Computed values

wurtzite InP (P63mc) | DFT-PBE | hole mass (harmonic mean over directions) 0.127 m_e; vs experimental value: InP (P63mc): hole mass 0.81 m_e (nanostructure, along c, magneto-photoluminescence up to 29 T)
TiCoNi2Ge4 (titanium cobalt nickel germanide) (#6) | rSCAN (remark: doubtful: it includes the strain energy of another functional's geometry) | formation energy -0.16 eV/atom
NbWReS6 (niobium tungsten rhenium sulfide), 2D slab, +1.2% in-plane biaxial strain | DFT-r2SCAN | ionization energy 5.82 eV
SnSi9 (tin silicide) (#119), -0.5% [001] uniaxial strain | GFN1-xTB (tight binding) | energy relative to the unstrained cell 0.144 meV/atom | uniaxial stress, positive in tension -0.405 GPa
GdRu2Fe2Ge2 (Pnnm) | PBE+U | lattice constant a 7.310 Å | lattice constant b 7.623 Å | lattice constant c 3.918 Å
barium monosilicide (#63), P = 0.5 GPa | DFT-r2SCAN | density of states within about 0.2 eV of the Fermi level 0.244 states/eV per atom
magnesium thioaluminate (#227) | DFT-PBEsol | density 2.622 g/cm³ | mean distance to the nearest neighbour 2.413 Å | lattice constant a 10.15 Å | mean distance from the Al site to its 6 nearest neighbours 2.423 Å
rhombohedral trinickel diselenide (#155) | revTPSS | density of states within about 0.2 eV of the Fermi level 0.446 states/eV per atom
Ge5C3 (P-43m), -1% uniaxial strain along [001] | GFN1-xTB (tight binding) | lowest optical phonon at the zone centre (negative if imaginary) 112.5 cm⁻¹
Ge2BiSbTe5 (#156) | HSEsol | calculated smallest direct gap 0.684 eV
VNbO5 (vanadium niobium oxide) (#6) | DFT-PBEsol | hole mass (harmonic mean over directions) 2.036 m_e
CdMnS2 (C2/m) | DFT-PBE | calculated band gap 0.63 eV; vs experimental value: Mn0.5Cd0.5S (alloy): optical gap 2.24 eV (powder, direct-gap plot, (αhν)^2, diffuse reflectance Tauc plot)
NaAs2 (Fd-3m) | PBEsol+D3(BJ) (remark: doubtful) | density of states within about 0.2 eV of the Fermi level 0.263 states/eV per atom
germanium difluoride (#19), biaxial ε∥ = -1.5%, (100) plane | DFT (LDA) | volume 14.1 Å³/atom; vs experimental value: unstrained GeF2 (P212121): volume 16.73 Å³/atom (diffraction)
InAlSb2 (indium aluminum antimonide) (#115), +1.5% shear, axes [001] and [110] | DFT-PBE | hole mass (harmonic mean over directions) 0.105 m_e | energy relative to the unstrained cell 0.719 meV/atom | shear stress 0.456 GPa
intermetallic LiAg (#156), +1% [11-20] uniaxial strain | WC (remark: doubtful) | energy relative to the unstrained cell 0.051 meV/atom
gallium telluride, 2D slab, +1.5% in-plane biaxial strain | DFT-PBEsol | calculated smallest direct gap 1.621 eV
MoSnS4 (P-4m2) | DFT-PBEsol | formation energy -0.23 eV/atom
Mo5B2Si (#140), P = 7.5 GPa | DFT-r2SCAN | volume 12.3 Å³/atom; vs experimental value: Mo5B2Si (I4/mcm) at ambient pressure: volume 12.47 Å³/atom (diffraction)
zinc hexafluorosilicate (#123) | DFT (LDA) | calculated smallest direct gap 3.160 eV
intermetallic FePd2Pt (#47) | PET-OMat-S (machine-learned potential) | volume 14.2 Å³/atom
ZnCd3Te2Se2 (#6) | DFT-PBEsol | lattice constant a 7.141 Å | lattice constant b 4.366 Å | lattice constant c 7.598 Å | density 5.718 g/cm³ | mean distance to the nearest neighbour 2.591 Å | β of the conventional cell 90.07 °
NbSiC2 (#186) | PET-OMat-S (machine-learned potential) | volume 12.5 Å³/atom
InSc2N3 (indium scandium nitride) (#71) | DFT-PBEsol | formation energy -1.30 eV/atom
Al4In4As7Sb (#6), +1% (001) biaxial strain, out-of-plane dimension fixed | HSE06@PBE | calculated band gap 0.80 eV
zinc-blende ZnO | RPBE | volume 12.9 Å³/atom; vs experimental value: ZnO (P63mc): volume 11.90 Å³/atom (298 K, diffraction)
Sr4MnRe2O12 (R3m) | DFT-r2SCAN | largest spin moment on one atom 4.200 μB
orthorhombic iridium monosilicide, +6.75% shear, axes [100] and [010] | DFT-r2SCAN | density of states within about 0.2 eV of the Fermi level 0.350 states/eV per atom | energy relative to the unstrained cell 20.00 meV/atom | shear stress 6.349 GPa
CoNi4Si10 (R-3m) | WC (remark: doubtful: it includes the strain energy of another functional's geometry) | formation energy -0.45 eV/atom
SnZrCaPbO6 (#216) | SevenNet-0 (machine-learned potential) | volume 14.2 Å³/atom
WSiC2 (Cm) | SevenNet-0 (machine-learned potential) | shear modulus (Hill average) 52.42 GPa | Young's modulus (Hill average) 147.1 GPa | Poisson's ratio (Hill average) 0.403 | longitudinal speed of sound in a polycrystal 6.160 km/s | transverse speed of sound in a polycrystal 2.479 km/s | elastic Debye temperature 370.5 K
SnSiO4 (#65), biaxial ε∥ = -0.75%, (010) plane | DFT-PBEsol | lowest optical phonon at the zone centre (negative if imaginary) 120.1 cm⁻¹ | mean electronic relative permittivity 4.016